DFT results

[evGW0 from r2SCAN] chalcopyrite CdSnP2 (space group I-42d, no. 122): least direct gap by evGW0 = 1.23 eV [measured: band gap = 1.16 eV (300 K, reflectance spectra)]
[evGW0 from r2SCAN] Mg2ScSbO6 (space group R3, no. 146): least direct gap by evGW0 = 6.93 eV
[evGW0 from r2SCAN] Mg2Ge3O8 (space group P4332): least direct gap by evGW0 = 6.73 eV
[evGW0 from r2SCAN] Ga2GeSe (space group I-42d, no. 122): least direct gap by evGW0 = 1.40 eV
[evGW0 from r2SCAN] Sr2GaTaO6 (space group I4/m, no. 87): least direct gap by evGW0 = 6.63 eV
[evGW0 from r2SCAN] Cd2SnGeP4 (space group I-4, no. 82): least direct gap by evGW0 = 1.49 eV
[evGW0 from r2SCAN] Si2Se (space group Cmcm, no. 63): least direct gap by evGW0 = 1.05 eV
[evGW0 from r2SCAN] Ca2BiScO6 (space group P2_1/c, no. 14): least direct gap by evGW0 = 4.69 eV
[evGW0 from r2SCAN] Cs2Te (space group Pnma, no. 62): least direct gap by evGW0 = 3.66 eV [measured: band gap = 3.2 eV (p-type)]
[evGW0 from r2SCAN] K2NiF4-type Rb2ZnF4: least direct gap by evGW0 = 10.51 eV
[evGW0 from r2SCAN] Bi2Ga4O9 (space group Pbam, no. 55): least direct gap by evGW0 = 5.17 eV [measured: band gap = 2.75 eV (powder)]
[evGW0 from r2SCAN] Cd2ZnSe3 (space group Imm2): least direct gap by evGW0 = 2.04 eV [measured: Cd2ZnSe3 (alloy, P63mc): band gap = 1.99 eV (295 K, photoluminescence)]
[evGW0 from r2SCAN] zinc-blende AlAs: least direct gap by evGW0 = 3.34 eV [measured: smallest direct gap = 3.02 eV (298 K, at zone centre)]
[evGW0 from r2SCAN] TeSe2 (space group C2, no. 5): least direct gap by evGW0 = 1.33 eV
[evGW0 from r2SCAN] AlGeO3 (space group P-31m): least direct gap by evGW0 = 6.55 eV
[evGW0 from r2SCAN] β-TaON (space group P21/c): least direct gap by evGW0 = 3.33 eV [measured: smallest direct gap = 2.67 eV (powder, optical)]
[evGW0 from r2SCAN] TlGe3SbTe5 (space group R3m, no. 160): least direct gap by evGW0 = 0.82 eV
[evGW0 from r2SCAN] ordered Ge0.5Si0.5S2 (space group I-4, no. 82): least direct gap by evGW0 = 4.59 eV
[evGW0 from r2SCAN] Al4SiC4 (space group P63mc): least direct gap by evGW0 = 3.00 eV [measured: smallest direct gap = 3.2 eV (hexagonal wurtzite-type Al4SiC4, phase modulated spectroscopic ellipsometry)]
[evGW0 from r2SCAN] ZnInAlS4 (space group I-4, no. 82): least direct gap by evGW0 = 4.05 eV
[evGW0 from r2SCAN] Ag2HgGeSe4 (space group I-4): least direct gap by evGW0 = 0.73 eV
[evGW0 from r2SCAN] delta′-SrSiO3: least direct gap by evGW0 = 8.20 eV
[evGW0 from r2SCAN] ordered Mg0.25Zn0.75S (space group P-43m, no. 215): least direct gap by evGW0 = 4.24 eV [measured: Mg0.25Zn0.75S (alloy, P63mc): band gap = 3.95 eV (film, 300 K, optical transmission)]
[evGW0 from r2SCAN] cotunnite HfO2: least direct gap by evGW0 = 5.54 eV [measured: HfO2 (phase not stated): smallest direct gap = 5.9 eV]